DFT (LDA) gives PVSe₄ (P6̄m2) (remark: doubtful) a volume of 19.6 Å³ per atom.
DFT-PBEsol predicts that PbIrPAs (P3m1) (+2% (0001) biaxial strain) has a volume of 24.3 Å³ per atom.
DFT-PBE predicts that SiC (P6₃/mmc) has a volume of 8.5 Å³ per atom. In experiments on SiC (R3m), the volume is 10.33 Å³/atom (diffraction).
PET-OMat-S (machine-learned potential) gives KSbV₂O₈ (R3̄) a volume of 16.8 Å³ per atom.
DFT (LDA) predicts that rhombohedral MoS₂ (+0.75% (0001) biaxial strain) has a volume of 17.0 Å³ per atom. Measurements on unstrained MoS2 (R3m) find a volume of 17.68 Å³/atom (diffraction).
DFT-PBEsol predicts that Mg6ZnS7 (R-3m) (-2% uniaxial strain along [0001]) has a volume of 16.9 Å³ per atom.
LAK gives Sn₂BiTaO₆ (R3̄) a volume of 15.5 Å³ per atom.
PET-OMAD-S+D3(BJ) (machine-learned potential) gives Li₈HfO₆ (R3̄) a volume of 8.4 Å³ per atom.